{"formula": "Y2O3", "sg": "R-3c, rhombohedral", "xc": "PBEsol", "mean electron mass [electron masses]": 0.48}
{"formula": "SnSe", "case": "2D sheet, using the GeSe cell parameters", "xc": "PBEsol", "remark": "without LO-TO splitting", "top optical phonon [cm⁻¹]": 190}
{"formula": "Ga3PAs2", "sg": "Cc", "xc": "PBEsol", "hole mass (harmonic mean over directions) [m_e]": 0.122}
{"formula": "ScLuAl2O6", "sg": "P-3m1", "case": "+0.75% shear strain between [0001] and [1-100]", "xc": "PBE", "energy relative to the unstrained cell [meV/atom]": 0.258, "shear stress [GPa]": 1.014}
{"formula": "ordered Zr0.5Ti0.5O2", "sg": "Pmma, orthorhombic", "case": "(001) biaxial strain, ε = -4.5%", "xc": "AM05", "volume [Å³ per atom]": 12.5}
{"formula": "Ag3Cu3Sn2", "sg": "Pm, monoclinic", "case": "(100) biaxial strain, ε = -1%", "xc": "MACE-MPA-0 (machine-learned potential)", "volume [Å³ per atom]": 16.9}
{"formula": "TaWMo2S8", "sg": "Pmm2", "xc": "PBE+D3(BJ)", "volume [Å³ per atom]": 17.6}
{"formula": "Pb3Hg2Te5", "sg": "C2/m, monoclinic", "case": "(100) biaxial strain, ε = -1.2%", "xc": "PBEsol", "longest distance from Pb to its first shell of neighbours [Å]": 3.184, "strain normal to the (100) plane [%]": 1.551}
{"formula": "CdZnS2", "sg": "P3m1", "xc": "PBEsol", "remark": "without LO-TO splitting", "top optical phonon [cm⁻¹]": 326}
{"formula": "ordered Sc0.5Ga0.5N", "sg": "P3m1, trigonal", "xc": "PBE", "lowest optical phonon at the zone centre (negative if imaginary) [cm⁻¹]": 143.6}
{"formula": "wurtzite HgS", "case": "using the CdS cell parameters", "xc": "PBEsol", "remark": "doubtful", "elastic constant C44 [GPa]": 10.26, "Poisson's ratio (Hill average)": 0.427, "longitudinal speed of sound in a polycrystal [km/s]": 3.340, "transverse speed of sound in a polycrystal [km/s]": 1.194, "elastic Debye temperature [K]": 138.0, "lab value": "unstrained HgS (cinnabar, P3121): longitudinal speed of sound = 2.4 km/s, transverse speed of sound = 1.27 km/s; unstrained HgS (phase not stated): Debye temperature = 152 K (calorimetric, extrapolated to 0 K)"}
{"formula": "sinoite (Si2N2O)", "case": "(001) biaxial strain, ε = -2.4%", "xc": "PBEsol+D3(BJ)", "volume [Å³ per atom]": 11.2, "lab value": "unstrained Si2N2O (Cmc21): volume = 11.70 Å³/atom (diffraction)"}
{"formula": "Sn2N2S", "sg": "P63/mmc, hexagonal", "xc": "r²SCAN", "energy of formation [eV per atom]": 0.15}
{"formula": "MgHgCu", "sg": "Imma", "xc": "LDA", "energy of formation [eV per atom]": -0.11}
{"formula": "β-FeSO4", "case": "under uniaxial strain of +2% in the [001] direction", "xc": "PBEsol", "volume [Å³ per atom]": 11.7, "lab value": "unstrained FeSO4 (Pnma): volume = 11.81 Å³/atom (293 K, diffraction)"}
{"formula": "Na2NiO2", "sg": "I4/mmm, tetragonal", "xc": "PBEsol", "remark": "not the ground state", "lowest optical phonon at the zone centre (negative if imaginary) [cm⁻¹]": 136.2}
{"formula": "HfTi2TaO8", "sg": "Imm2, orthorhombic", "xc": "r2SCAN+rVV10", "remark": "doubtful: it includes the strain energy of another functional's geometry", "energy of formation [eV per atom]": -3.45}
{"formula": "Cr2AlNbSe6", "sg": "R3, rhombohedral", "xc": "rSCAN", "density of states within about 0.2 eV of the Fermi level [states/eV per atom]": 0.249, "spin polarisation near the Fermi level [%]": -95.98, "largest spin moment on one atom [μB]": 2.892}
{"formula": "Mn3Pt", "sg": "P63/mmc, hexagonal", "case": "under uniaxial strain of +1.5% in the [1-100] direction", "xc": "LDA", "energy relative to the unstrained cell [meV/atom]": 3.201, "uniaxial stress, positive in tension [GPa]": 6.070}
{"formula": "NiFe7B4", "sg": "Cmm2", "xc": "PET-OMat-S (machine-learned potential)", "volume [Å³ per atom]": 9.0}
{"formula": "MnTi2ZrO6", "sg": "R3, rhombohedral", "xc": "PET-OMat-S (machine-learned potential)", "lowest optical phonon at the zone centre (negative if imaginary) [cm⁻¹]": 147.7}
{"formula": "GdB6", "sg": "Pm-3m, cubic", "xc": "MACE-MPA-0 (machine-learned potential)", "shear modulus (Hill average) [GPa]": 76.97, "Young's modulus (Hill average) [GPa]": 200.8, "elastic constant C11 [GPa]": 381.6, "elastic constant C12 [GPa]": 66.18, "elastic constant C44 [GPa]": 45.48, "lab value": "Young's modulus = 209 GPa (polycrystal, 96.7% dense), C11 = 467 GPa (single crystal, 200 K, ultrasonic), C12 = 51 GPa (single crystal, 200 K, ultrasonic), C44 = 42 GPa (single crystal, 200 K, ultrasonic)"}
{"formula": "Ti5Co11", "sg": "P4mm", "case": "-0.8% biaxial strain in the (100) plane", "xc": "PBEsol", "density of states within about 0.4 eV of the Fermi level [states/eV per atom]": 1.163, "spin polarisation near the Fermi level [%]": -31.16, "largest spin moment on one atom [μB]": 1.100, "energy relative to the unstrained cell [meV/atom]": 1.195, "mean in-plane stress, positive in tension [GPa]": -1.813}
{"formula": "B2 TiRu", "sg": "Pm-3m", "case": "+3% uniaxial strain along [001]", "xc": "SevenNet-l3i5 (machine-learned potential)", "volume [Å³ per atom]": 14.8, "lab value": "unstrained TiRu (Pm-3m): volume = 14.47 Å³/atom (diffraction)"}